Calculated properties

LaRu2Ge2 (I4/mmm) by DFT-r2SCAN => a 4.308 angstrom, lattice parameter c 10.141 angstrom [lab value: a = 4.314, c = 10.129 Å (polycrystal, X-ray diffraction)]
perovskite CaTiO$_{3}$ with 1 Ca substituting for Ti and 1 O vacancy per 8 formula units, most favorable arrangement found, cell and ions relaxed, space group P1, referred to pseudo-cubic axes a ≤ b ≤ c by r2SCAN+rVV10 (remark: not checked against measurements) => a 3.839 angstrom, lattice parameter b 3.843 angstrom, lattice parameter c 3.872 angstrom, formula unit volume V$_{fu}$ 57.11 Å3, mean bridging-anion bond angle between neighbouring octahedra 152.1 deg, greatest deviation of any interaxial angle from 90° 1.4 deg
(110)-oriented TiO$_{2}$/HfO$_{2}$ superlattice in the rutile structure, P$\bar{1}$ phase, 2/2 cation-layer periodicity, no external stress, ideal rutile frame with a ≤ b by DFT (LDA) (remark: not checked against measurements) => a 4.693 angstrom, lattice parameter b 4.700 angstrom, lattice parameter c 3.084 angstrom, formula unit volume V$_{fu}$ 34.01 Å3, greatest deviation of any interaxial angle from 90° 1.4 deg
layer-ordered wurtzite AlN with Y on 8.33% of cation sites, all in every second (0001) cation layer, Al$_{44}$Y$_{4}$N$_{48}$ cell at its equilibrium lattice parameters by r2SCAN+rVV10 (remark: not checked against measurements) => lattice constant a 3.164 angstrom, lattice constant c 5.027 angstrom